First-principles data

Formula & Space group & Case & Theory & Remark & Result & measured \\
\hline
Ba₅AgZn₄ & P4/mmm & (110) slab, t_film = 5.7 Å & DFT-r2SCAN & - & γ_surf 0.45 J m⁻² & - \\
titanite-type CaAlSiO₄F & - & - & DFT-HSE06 & - & formation enthalpy -3.28 eV per atom & formation enthalpy = -2728 kJ/mol (298.15 K, thermodynamic retrieval using the calorimetric entropy) \\
LiC₁₂ & P6/mmm & 2D sheet, 1 ML & PET-OMat-S (machine-learned potential) & doubtful: it includes the strain energy of another functional's geometry & formation enthalpy -0.14 eV per atom & - \\
Y₄Al₂O & I4/mmm & - & DFT-PBEsol & - & mean atomic volume 23.3 Å³/atom & - \\
Rh₅Cu & P4/mmm & (110) slab, t_film = 5.7 Å & DFT (LDA) & doubtful: it includes the strain energy of another functional's geometry & γ_surf 2.86 J m⁻² & - \\
Y2AuCuSi2 & P-6m2 & (11-20) surface, 6.3 Å film & r2SCAN+SOC & - & average DOS within approximately ±0.2 eV of the Fermi level 0.629 states/eV per atom & - \\
BaCuO₆I & P312 & S_O, doped with 4.17% sulfur & DFT-r2SCAN & - & net spin magnetisation per cell 8 μB; maximum local spin moment 1.009 μB & - \\
Hf₄Ru₅Sn & P4/mmm & - & MACE-MPA-0 (machine-learned potential) & - & bulk elastic modulus 192 GPa & - \\
AgSnSb & F-43m & (110) slab, t_film = 7.1 Å & DFT-r2SCAN & doubtful: the gap is so narrow that the bands may be crossed or inverted & calculated Eg 0.03 eV & - \\
HfNbAu & P4/nmm & (100) slab, t_film = 5.1 Å & DFT-r2SCAN & - & vacuum work function 3.73 eV & - \\
Sn₄PtS₉Se & P3m1 & v_Sn× (site 3 of 4), 45-atom host supercell & r2SCAN+D3(BJ) & - & average outward displacement of the defect's nearest neighbors -0.235 Å; maximum host-atom displacement 1.913 Å & - \\
In₂Ga₄P₃As₃ & P-4m2 & - & PBE0 & - & calculated largest spacing between adjacent energy levels near the Fermi level 1.990 eV; calculated energy gap between occupied and unoccupied states 1.990 eV & - \\